BiAsTe3 (P21/m) by strained cells' stresses (r2SCAN+rVV10) -> longitudinal modulus used as AMSET input 48 GPa
MnFe$_4$(0 1 5) (#69) by r2SCAN meta-GGA -> surface energy γ 2.06 J/m^2
GaAl$_2$N$_3$ (#8) by fully quasi-harmonic phonons in HSE06 (with r2SCAN's k-mesh correction) -> directionally averaged coefficient of linear thermal expansion at 300 K from HSE06 within the full quasiharmonic approximation 3.2 ×10⁻⁶ K⁻¹
CeNi(BO$_3$)$_2$ (#148) by r2SCAN+U -> magnetization M 0.00 μB per atom
ZrS$_3$ (zirconium trisulfide) (#11) by HSE06 hybrid DFT -> theoretical minimum vertical gap between the valence and conduction bands 2.05 eV [measured: smallest direct gap = 2.57 eV (ZrSe3 type, single crystal, E perpendicular to b, optical absorption)]
Hf$_3$Cu$_4$Ga$_4$ (#71) by r2SCAN meta-GGA -> density ρ 10.46 g/cm³, energy relative to the most stable decomposition products 3 meV/atom, cohesive energy E$_c$ 4.59 eV per atom, D(E$_F$) 0.29 per eV per atom
Ta$_8$Mn(1 1 0) (#139), ISPIN = 1 by r2SCAN meta-GGA -> surface energy γ 2.58 J/m^2
Zn$_3$PBr$_2$Cl (#6) by HSEsol (remark: without LO-TO splitting) -> highest optical phonon frequency at Γ 410 1/cm
Ba$_2$SrTeO$_6$ (#148) by Boltzmann equation in r2SCAN -> off-diagonal share of κ$_{lat}$ at 300 K with the r2SCAN meta-GGA 34.45 %, ratio of largest to smallest principal lattice thermal conductivity at 300 K from the phonon Boltzmann equation at the r²SCAN level 1.04, lattice thermal conductivity along the least conductive direction at 300 K (BTE, r2SCAN) 0.86 W m⁻¹ K⁻¹, mean phonon Γ/ω (r2SCAN, 300 K) 7.1 %, average κ$_L$ at 300 K (BTE, r2SCAN) 0.87 W m⁻¹ K⁻¹
YWN$_3$ (#15) by r2SCAN meta-GGA -> density ρ 6.88 g/cm³, energy relative to the most stable decomposition products 16 meV/atom, cohesive energy E$_c$ 6.49 eV per atom
cubic zirconium oxysulfide by r2SCANh -> volume per atom 15.5 Å³/atom [measured: volume = 15.40 Å³/atom (diffraction)]
AuAsO$_4$ (#15), temperature: 300 by Boltzmann equation in PET-MAD, on a structure that the potential relaxed and DFT didn't -> c-axis lattice thermal conductivity at 300 K from the Boltzmann transport equation with a machine-learned potential 7.54 W m⁻¹ K⁻¹
Cd$_3$(PO$_4$)$_2$ (cadmium phosphate) (#14) by the Bethe-Salpeter equation for an X-ray absorption spectrum (on r2SCAN's bands) (remark: at one of O's 8 sites) -> σ$_{abs}$ at the first O K-edge XAS peak (BSE) 0.95 Mb
YMg$_2$In$_3$ (#65) by r2SCAN meta-GGA -> heat of formation -0.38 eV per atom
stannite Cu2CdSiTe4 (I-42m) by Boltzmann equation in r2SCAN+rVV10 -> r2SCAN BTE coherent share of κ$_{lat}$ at 300 K 1.94 %, ratio of largest to smallest principal lattice thermal conductivity at 300 K from the phonon Boltzmann equation at the r²SCAN level 1.27, lattice thermal conductivity along the least conductive direction at 300 K (BTE, r2SCAN) 4.27 W m⁻¹ K⁻¹, mean relative spectral width of the phonon modes at 300 K from Boltzmann transport theory at the r²SCAN level 1.55 %, average κ$_L$ at 300 K (BTE, r2SCAN) 5.05 W m⁻¹ K⁻¹, mean phonon thermal conductivity κ$_{ph}$ at 300 K and 20 nm grain size calculated using r2SCAN with van der Waals corrections 1.37 W m⁻¹ K⁻¹
Ni$_3$B (trinickel boride) (#62) by r2SCAN meta-GGA -> volume per atom 9.2 Å³/atom [measured: volume = 9.48 Å³/atom (293 K, diffraction)]
LiMo$_2$O$_4$ (#74) by r2SCAN+U+rVV10 -> density ρ 5.32 g/cm³, energy relative to the most stable decomposition products 45 meV/atom
chalcopyrite copper gallium telluride (#122) by r2SCAN+rVV10, harmonic -> one-dimensional root-mean-square displacement of tellurium at 298 K from dispersion-corrected r2SCAN 0.1001 Å
Co$_{21}$In$_2$B$_6$ (#225) by DFT (PBEsol) -> average phonon-limited current spin polarization 81 %, phonon-limited current spin polarization P, maximized over direction 81 %, magnitude of the mean phonon-limited current spin polarization 81 %, ρ$_{ph}$(300 K) along the most conductive axis 64.00 μΩ·cm
BaAg2SnSe4 (Ama2) by HSE06 hybrid DFT -> theoretical minimum vertical gap between the valence and conduction bands 1.76 eV
Ba$_2$SnTe$_3$ (#12), temperature: 300 by Boltzmann equation in r2SCAN+rVV10 -> mean relative spectral width of the phonon modes at 300 K from Boltzmann transport theory at the r²SCAN level 21.78 %
SrAl$_2$As$_2$O$_7$ (#155) by HSE06 hybrid DFT -> theoretical band gap E$_g$ 5.65 eV
Mg$_3$SnO (#221) by r2SCAN meta-GGA -> B$_0$ 79 GPa
ZrSnSe$_4$ (#164), temperature: 300 by r2SCAN+rVV10 -> c-axis lattice thermal conductivity at 300 K from the Boltzmann transport equation with r2SCAN 1.32 W m⁻¹ K⁻¹
ZrCrAs$_2$ (#186) by r2SCAN meta-GGA -> heat of formation -0.82 eV per atom
CaCoN (#131) by Meep, on r2SCAN with the gap of HSE06 -> WGP ER (λ = 193 nm) 15.9 dB, WGP transmission T (λ = 193 nm) 26 %
Ba4Ti3O10 (I4/mmm) by r2SCAN meta-GGA (remark: without LO-TO splitting) -> highest optical phonon frequency at Γ 642 1/cm
Na$_3$FeO$_3$ (#14) by r2SCAN meta-GGA -> thermal-conductivity-weighted median phonon mean free path at 300 K from r2SCAN BTE calculations 17.6 nm, four-phonon contribution to the total scattering rate of heat-carrying phonons at 300 K (BTE, r2SCAN) 10.1 %
Zr$_3$HgO(0 2 1) (#63) by r2SCAN+rVV10 -> workfunction 4.18 eV
K$_2$ZrGe$_2$O$_7$ (#15) by r2SCAN meta-GGA -> ω$_{max}$(Γ) without LO-TO splitting 884 1/cm, IR intensity ratio I$_{max}$(770–1250 cm⁻¹)/I$_{total}$(full spectrum) 2 %, band strength A of the most intense infrared absorption within 770–1250 cm⁻¹ 192 km/mol per formula unit, total IR intensity per unit volume between 770 and 1250 cm⁻¹ 1.18 km/mol per Å³, ν of the strongest IR band within 770–1250 cm⁻¹ 858 1/cm
Pd3Ag4 (Immm) by r2SCAN meta-GGA -> heat of formation -0.07 eV per atom
SrCa$_2$Ag (#63) by r2SCAN meta-GGA -> volume per atom 37.0 Å³/atom